Calculations on SiGe2C in R3m with DFT-PBEsol (remark: doubtful) yield a c-axis lattice parameter of 18.89 Å. Measurements on unstrained SiZr (phase not stated) find a density of 5.56 g/cm³ (X-ray). Calculations on SiZr in P63/mmc (+0.8% biaxial strain in the (0001) plane) with DFT-PBEsol yield a c-axis lattice parameter of 6.758 Å, a theoretical density of 4.894 g/cm^3, an average nearest-neighbor distance ⟨d_NN⟩ of 2.732 Å, a shortest Si–neighbor distance in the first coordination shell of 2.732 Å, a distance from silicon to the furthest atom in its first coordination sphere of 2.732 Å and an ε_zz (z normal to the (0001) plane) of -0.657 %. With DFT-PBEsol, we obtain for Ag2GaInSe4 in I-4 (-2.4% biaxial strain in the (110) plane) a c-axis lattice parameter of 11.25 Å, a theoretical density of 5.891 g/cm^3, an average nearest-neighbor distance ⟨d_NN⟩ of 2.481 Å, a shortest Ga–neighbor distance in the first coordination shell of 2.416 Å, a distance from gallium to the furthest atom in its first coordination sphere of 2.430 Å and an ε_zz (z normal to the (110) plane) of 2.555 %. Calculations on Ge3C in P3m1 (-1.2% biaxial strain in the (10-10) plane) with DFT-PBEsol yield a c-axis lattice parameter of 11.92 Å, a theoretical density of 5.716 g/cm^3, an average nearest-neighbor distance ⟨d_NN⟩ of 2.124 Å, a shortest C–neighbor distance in the first coordination shell of 1.969 Å, a distance from carbon to the furthest atom in its first coordination sphere of 2.172 Å and an ε_zz (z normal to the (10-10) plane) of 0.803 %. With DFT-PBE, we obtain for W2CoNi in P4/mmm (remark: not the ground state; doubtful) a c-axis lattice parameter of 5.294 Å. Calculations on CuCl2 in P4/mmm with PBE+D3(BJ) (remark: doubtful) yield a c-axis lattice parameter of 3.733 Å. Experiment gives unstrained Fe2MgO4 (spinel, Fd-3m) a density of 4.52 g/cm³ (X-ray density). With DFT-PBEsol, we obtain for Fe2MgO4 in I41/amd (+1.6% biaxial strain in the (100) plane) a c-axis lattice parameter of 8.745 Å, a theoretical density of 4.416 g/cm^3, an average nearest-neighbor distance ⟨d_NN⟩ of 1.989 Å, a shortest Fe–neighbor distance in the first coordination shell of 1.988 Å, a distance from iron to the furthest atom in its first coordination sphere of 2.079 Å and an ε_zz (z normal to the (100) plane) of -1.448 %. Calculations on GeSe3Sn2 in P-3m1 (+1.5% biaxial strain in the (10-10) plane) with DFT-PBEsol yield a c-axis lattice parameter of 10.26 Å, a theoretical density of 6.037 g/cm^3, an average nearest-neighbor distance ⟨d_NN⟩ of 2.894 Å, a shortest Ge–neighbor distance in the first coordination shell of 2.820 Å, a distance from germanium to the furthest atom in its first coordination sphere of 2.843 Å and an ε_zz (z normal to the (10-10) plane) of -1.308 %. In experiments on unstrained MnTe (P63/mmc), a = 4.116, c = 6.661 Å (polycrystal, 4 K, neutron powder diffraction). With DFT-PBEsol, we obtain for MnTe in P63/mmc (+2% uniaxial strain along [11-20]) (remark: not the ground state; doubtful) a c-axis lattice parameter of 5.648 Å, an average nearest-neighbor distance ⟨d_NN⟩ of 2.763 Å, a shortest Te–neighbor distance in the first coordination shell of 2.763 Å, a distance from tellurium to the furthest atom in its first coordination sphere of 2.788 Å and a mean transverse strain ε_trans of -0.577 %. In the lab, unstrained BaO3Ti (R3m) shows a = 5.654, c = 6.954 Å (diffraction). In the lab, unstrained BaO3Ti (phase II) shows a density of 6.02 g/cm³ (calculated density, as from X-ray cell). With DFT-PBE, we obtain for rhombohedral BaO3Ti (+1.6% biaxial strain in the (10-10) plane) a c-axis lattice parameter of 7.212 Å, a theoretical density of 5.605 g/cm^3, an average nearest-neighbor distance ⟨d_NN⟩ of 2.053 Å, a shortest O–neighbor distance in the first coordination shell of 1.843 Å, a distance from oxygen to the furthest atom in its first coordination sphere of 1.930 Å and an ε_zz (z normal to the (10-10) plane) of -1.097 %. With DFT (r2SCAN), we obtain for N6Nb5Zr in R32 (+1.5% biaxial strain in the (10-10) plane) a c-axis lattice parameter of 16.95 Å, a theoretical density of 7.982 g/cm^3, an average nearest-neighbor distance ⟨d_NN⟩ of 2.213 Å, a shortest Nb–neighbor distance in the first coordination shell of 2.197 Å, a distance from niobium to the furthest atom in its first coordination sphere of 2.261 Å and an ε_zz (z normal to the (10-10) plane) of -0.904 %. Calculations on FPSbTl in R3m (+1.5% uniaxial strain along [1-100]) with rev-vdW-DF2 (remark: doubtful) yield a c-axis lattice parameter of 21.78 Å. With DFT-PBE, we obtain for As2BaCoFe in I-4m2 (+1.2% biaxial strain in the (100) plane) a c-axis lattice parameter of 13.06 Å, a theoretical density of 6.614 g/cm^3, an average nearest-neighbor distance ⟨d_NN⟩ of 2.544 Å, a shortest As–neighbor distance in the first coordination shell of 2.322 Å, a distance from arsenic to the furthest atom in its first coordination sphere of 2.339 Å and an ε_zz (z normal to the (100) plane) of -0.700 %. Calculations on La2SSe2 in P-6m2 (+2.4% biaxial strain in the (10-10) plane) with DFT-PBE yield a c-axis lattice parameter of 9.664 Å, a theoretical density of 4.329 g/cm^3, an average nearest-neighbor distance ⟨d_NN⟩ of 2.944 Å, a shortest S–neighbor distance in the first coordination shell of 2.674 Å, a distance from sulfur to the furthest atom in its first coordination sphere of 2.677 Å and an ε_zz (z normal to the (10-10) plane) of -2.510 %. When unstrained CsLaNb2O7 (P4/mmm) is measured, a = 3.908, c = 11.16 Å (296 K, diffraction). Calculations on Dion–Jacobson layered perovskite CsLaNb2O7 (-2% uniaxial strain along [100]) with DFT-PBE yield a c-axis lattice parameter of 11.62 Å, a theoretical density of 5.396 g/cm^3, an average nearest-neighbor distance ⟨d_NN⟩ of 2.124 Å, a shortest O–neighbor distance in the first coordination shell of 1.787 Å, a distance from oxygen to the furthest atom in its first coordination sphere of 2.318 Å and a mean transverse strain ε_trans of 0.485 %. Calculations on CdO2Zn in R3m (+1.5% biaxial strain in the (10-10) plane) with DFT-PBE yield a c-axis lattice parameter of 17.43 Å, a theoretical density of 5.952 g/cm^3, an average nearest-neighbor distance ⟨d_NN⟩ of 2.049 Å, a shortest Zn–neighbor distance in the first coordination shell of 1.973 Å, a distance from zinc to the furthest atom in its first coordination sphere of 2.076 Å and an ε_zz (z normal to the (10-10) plane) of -1.826 %. With DFT-PBEsol, we obtain for FeRu in P4/mmm (+1% uniaxial strain along [100]) (remark: doubtful) a c-axis lattice parameter of 3.530 Å, a theoretical density of 11.07 g/cm^3, an average nearest-neighbor distance ⟨d_NN⟩ of 2.539 Å, a shortest Fe–neighbor distance in the first coordination shell of 2.539 Å, a distance from iron to the furthest atom in its first coordination sphere of 2.595 Å and a mean transverse strain ε_trans of -0.249 %. Calculations on HfO6Sr2Zr in I4/m (+1.5% biaxial strain in the (110) plane) with DFT-PBEsol yield a c-axis lattice parameter of 8.422 Å, a theoretical density of 6.460 g/cm^3, an average nearest-neighbor distance ⟨d_NN⟩ of 2.188 Å, a shortest O–neighbor distance in the first coordination shell of 2.062 Å, a distance from oxygen to the furthest atom in its first coordination sphere of 2.113 Å and an ε_zz (z normal to the (110) plane) of -0.769 %. Measurements on unstrained NNb (phase not stated) find a density of 8470 kg/m³. Measurements on unstrained NNb (δ', anti-NiAs type, P63/mmc) find a = 2.968, c = 5.549 Å (298 K). Calculations on delta′-NNb (-1% biaxial strain in the (10-10) plane) with DFT-PBEsol yield a c-axis lattice parameter of 5.451 Å, a theoretical density of 8.633 g/cm^3, an average nearest-neighbor distance ⟨d_NN⟩ of 2.178 Å, a shortest N–neighbor distance in the first coordination shell of 2.178 Å, a distance from nitrogen to the furthest atom in its first coordination sphere of 2.190 Å and an ε_zz (z normal to the (10-10) plane) of 0.640 %. With DFT-PBE, we obtain for LiNaO6Sn4 in P-3m1 (remark: doubtful) a c-axis lattice parameter of 20.39 Å. Experiment gives CeGa2 (P6/mmm) a = 4.303, c = 4.307 Å (AlB2 type). Calculations on CeGa2 in P6/mmm with DFT-PBEsol (remark: doubtful) yield a c-axis lattice parameter of 4.081 Å. With DFT-PBEsol, we obtain for AsGaIn2P2 in P3m1 (+2% biaxial strain in the (10-10) plane) a c-axis lattice parameter of 10.31 Å, a theoretical density of 4.801 g/cm^3, an average nearest-neighbor distance ⟨d_NN⟩ of 2.506 Å, a shortest As–neighbor distance in the first coordination shell of 2.478 Å, a distance from arsenic to the furthest atom in its first coordination sphere of 2.593 Å and an ε_zz (z normal to the (10-10) plane) of -1.442 %. Calculations on Ge3Si7 in R3m (+1.6% biaxial strain in the (010) plane) with DFT-PBEsol yield a c-axis lattice parameter of 48.46 Å, a theoretical density of 3.214 g/cm^3, an average nearest-neighbor distance ⟨d_NN⟩ of 2.393 Å, a shortest Si–neighbor distance in the first coordination shell of 2.378 Å, a distance from silicon to the furthest atom in its first coordination sphere of 2.440 Å and an ε_zz (z normal to the (010) plane) of -0.753 %. With DFT-PBE, we obtain for HfZrSi2O8 in I-4m2 (+1.2% uniaxial strain along [100]) a c-axis lattice parameter of 5.997 Å, a theoretical density of 5.622 g/cm^3, an average nearest-neighbor distance ⟨d_NN⟩ of 1.724 Å, a shortest Zr–neighbor distance in the first coordination shell of 2.145 Å, a distance from zirconium to the furthest atom in its first coordination sphere of 2.286 Å and a mean transverse strain ε_trans of -0.199 %. Calculations on Ge5N8Si in I-4 (-1.5% biaxial strain in the (100) plane) with DFT-PBEsol yield a c-axis lattice parameter of 6.615 Å, a theoretical density of 5.493 g/cm^3, an average nearest-neighbor distance ⟨d_NN⟩ of 1.801 Å, a shortest Ge–neighbor distance in the first coordination shell of 1.826 Å, a distance from germanium to the furthest atom in its first coordination sphere of 1.859 Å and an ε_zz (z normal to the (100) plane) of 1.766 %. Calculations on BiSb3Te6 in R3m (+3% biaxial strain in the (010) plane) with PBE+D3(BJ) yield a c-axis lattice parameter of 61.64 Å, a theoretical density of 6.677 g/cm^3, an average nearest-neighbor distance ⟨d_NN⟩ of 3.053 Å, a shortest Bi–neighbor distance in the first coordination shell of 3.062 Å and a distance from bismuth to the furthest atom in its first coordination sphere of 3.278 Å. Calculations on Sr2CaTi2O7 in I4mm (+0.75% biaxial strain in the (100) plane) with DFT-PBE yield a c-axis lattice parameter of 20.30 Å, a theoretical density of 4.488 g/cm^3, an average nearest-neighbor distance ⟨d_NN⟩ of 2.104 Å, a shortest Ca–neighbor distance in the first coordination shell of 2.400 Å, a distance from calcium to the furthest atom in its first coordination sphere of 2.786 Å and an ε_zz (z normal to the (100) plane) of -0.445 %. Experiment gives unstrained CaIn2 (CaIn2 type, P63/mmc) a = 4.9, c = 7.75 Å. Calculations on CaIn2 in P63/mmc (+1% biaxial strain in the (10-10) plane) with DFT-PBEsol yield a c-axis lattice parameter of 7.714 Å, a theoretical density of 5.621 g/cm^3, an average nearest-neighbor distance ⟨d_NN⟩ of 3.007 Å, a shortest Ca–neighbor distance in the first coordination shell of 3.214 Å, a distance from calcium to the furthest atom in its first coordination sphere of 3.857 Å and an ε_zz (z normal to the (10-10) plane) of -0.596 %. Calculations on Ag3Br2Cl2Li in P4mm (-2% uniaxial strain along [100]) with DFT-PBE yield a c-axis lattice parameter of 11.50 Å, a theoretical density of 5.082 g/cm^3, an average nearest-neighbor distance ⟨d_NN⟩ of 2.694 Å, a shortest Cl–neighbor distance in the first coordination shell of 2.436 Å, a distance from chlorine to the furthest atom in its first coordination sphere of 2.829 Å and a mean transverse strain ε_trans of 0.970 %. Calculations on Ba2Cu3O8Y in P4/mmm (+1.5% biaxial strain in the (100) plane) with DFT (r2SCAN) yield a c-axis lattice parameter of 11.60 Å, a theoretical density of 6.459 g/cm^3, an average nearest-neighbor distance ⟨d_NN⟩ of 2.106 Å, a shortest Cu–neighbor distance in the first coordination shell of 1.917 Å, a distance from copper to the furthest atom in its first coordination sphere of 2.027 Å and an ε_zz (z normal to the (100) plane) of -1.361 %. As measured, Sb (R-3m) has a = 4.31, c = 11.279 Å (powder, 298 K). Calculations on gray antimony (Sb) with DFT-PBE (remark: doubtful) yield a c-axis lattice parameter of 11.54 Å. With DFT (LDA), we obtain for S7SeSn4 in R3m (-0.8% biaxial strain in the (10-10) plane) a c-axis lattice parameter of 17.58 Å, a theoretical density of 4.764 g/cm^3, an average nearest-neighbor distance ⟨d_NN⟩ of 2.561 Å, a shortest S–neighbor distance in the first coordination shell of 2.547 Å, a distance from sulfur to the furthest atom in its first coordination sphere of 2.570 Å and an ε_zz (z normal to the (10-10) plane) of 0.480 %.